Formula	Space group	System	Method	Remark	Result	observed
monoclinic W3V2(110) slab	C2/m, #12	12.3 Å thick	optB88-vdW	-	density of states within about 0.2 eV of the Fermi energy 0.814 states/eV per atom	-
tetragonal MoWO6	P4mm, #99	neutral vacancy on the molybdenum sublattice (V_Mo), 32-site supercell	optB88-vdW	doubtful	cell spin magnetic moment 4.002 Bohr magnetons	-
BeZn2S2Te	Imm2	(010) surface, 3.9 Å film	r2SCAN meta-GGA	-	E_surf 0.35 J m⁻²	-
monoclinic InScS3(010) slab	Cm, #8	5.7 Å thick	DFT-LDA	-	ionization potential 6.06 eV	-
AuCuSnBi	P3m1	(11-20) surface, 8.7 Å film	r2SCAN meta-GGA	-	vacuum work function 4.48 eV	-
cubic gallium phosphide(110) slab	-	3.8 Å thick	SCAN	-	EA 3.74 eV	electron affinity = 3.45 eV (single crystal, (110) face, cleaved surface, approximate preliminary value, photoemission)
wurtzite AlN	P63mc	(10-10) surface, 8.1 Å film	DFT (PBEsol)	-	EA 3.13 eV	AlN (P63mc): electron affinity = 1.9 eV
NaPb3	Pm-3m	(111) surface, 11.2 Å film	DFT (PBEsol)	-	average nearest-neighbor distance 3.292 Å; distance between the top and bottom atomic planes of the slab 8.834 Å; min. internuclear distance 3.246 Å	-
monoclinic Sn2Si4C5Ge	Cm, #8	-	DFT (PBE)	-	density of states within about 0.4 eV of the Fermi energy 0.107 states/eV per atom	-
η2-CuAl	-	neutral vacancy on the aluminum sublattice (V_Al) (next to 3 Al and 8 Cu), 30-site supercell	DFT-LDA	-	density of states within about 0.4 eV of the Fermi energy 0.238 states/eV per atom	-
Si3CGe2	I-4m2	-	DFT (PBEsol)	-	unit-cell edge length a 3.621 Å; c-axis length 15.66 Å; crystal density 3.906 g/cm³; average nearest-neighbor distance 2.191 Å; min. internuclear distance 2.054 Å	-
tetragonal niobium phosphide(110) slab	I4_1md, #109	3.5 Å thick	DFT (PBE)	-	vacuum work function 4.28 eV	-
InGaS3	R3c	(11-20) surface, 9.7 Å film	PW91	doubtful: it includes the strain energy of another functional's geometry	E_surf 0.40 J m⁻²	-
Mo2AsP	Pmc21	(010) surface, 12.8 Å film	DFT (PBE)	-	density of states within about 0.2 eV of the Fermi energy 0.629 states/eV per atom	-
rhombohedral Nb2Li16N8O	R-3, #148	neutral vacancy on the lithium sublattice (V_Li) (next to 6 Li and 4 N), 27-site supercell	vdW-DF	-	cell spin magnetic moment 1 Bohr magnetons; maximum spin magnetic moment on a single atom 0.195 Bohr magnetons	-
MgZnO2	Pmn21	-	PBE0@PBE	-	theoretical bandgap 4.30 eV	MgZnO2 (alloy, P63mc): band gap = 4.5 eV (film)